Compound; Space group; Case; expt.; Functional; Remark; Result
BaZnO2; Cmcm; +2% biaxial strain in the (010) plane; -; DFT-PBEsol; -; "energy relative to the unstrained cell 5.950 meV/atom; mean in-plane stress, positive in tension 3.256 GPa"
dicalcium cuprate (Ca2CuO3); Immm; under uniaxial strain of +1% in the [001] direction; unstrained Ca2CuO3 (Immm): highest zone-centre phonon 670 cm⁻¹ (powder, FTIR transmission); PET-MAD-S 1.6 (machine-learned potential); without LO-TO splitting; highest zone-center phonon frequency 667 cm⁻¹
AlYO3; R-3; -; AlYO3 (perovskite structure, Pnma): longitudinal speed of sound 8.12 km/s (polycrystal), transverse speed of sound 4.57 km/s (polycrystal); DFT-PBEsol; -; "elastic constant C13 104.9 GPa; elastic constant C33 276.7 GPa; elastic constant C44 78.26 GPa; Poisson's ratio (Hill average) 0.327; longitudinal speed of sound in a polycrystal 7.490 km/s; transverse speed of sound in a polycrystal 3.802 km/s"
Ga5P4Sb; R3m; -; -; DFT-PBEsol; doubtful; lattice thermal conductivity along the c axis at 300 K 11.49 W/(m K)
cadmium(II) sulfide (CdS); R3m; -; CdS (F-43m): highest zone-centre phonon 246 cm⁻¹ (film, 4.1 nm, 100 K, in situ resonant Raman); DFT (r2SCAN); without LO-TO splitting; highest zone-center phonon frequency 295 cm⁻¹
GaAl3N4; C2/m; ε_biax = -0.5% in the (001) plane; Al0.75Ga0.25N (alloy, P63mc): electron mobility 26 cm²/(V s) (film, doped, 5.6e+18 carriers per cm³, 295 K, Hall mobility, Hall effect); PBEsol on HSE06 bands+SOC; -; "electron mobility at 300 K (mean over directions) 547.8 cm²/(V s); electron mobility at 300 K (in the strained plane, on average) 484.8 cm²/(V s); electron mobility at 300 K (normal to the strained plane) 673.7 cm²/(V s)"
DyHBr2; P6_3/mmc; -; -; r²SCANh; -; largest spin moment on one atom 4.867 μB
Zr2SSe2Te; Pm; under uniaxial strain of +1.6% in the [001] direction; -; rVV10; -; calculated band gap 0.0 eV
In3Ga5Se5S3; P3m1; +1.5% biaxial strain in the (0001) plane, other dimensions held; -; DFT (LDA); -; "energy relative to the unstrained cell 4.000 meV/atom; mean in-plane stress, positive in tension 1.716 GPa"
Be2ZnAs2; P3m1; -; -; PET-OMat-S (machine-learned potential); without LO-TO splitting; highest zone-center phonon frequency 560 cm⁻¹
CoTeI; Pmmn; -; -; r²SCAN+rVV10; -; longest distance from I to its first shell of neighbours 2.590 Å
MgZnCdSe2Te; Cm; -; -; hybrid DFT (HSE06); -; "mean distance from Zn to its 4 nearest neighbours 2.539 Å; mean distance from Cd to its 4 nearest neighbours 2.701 Å"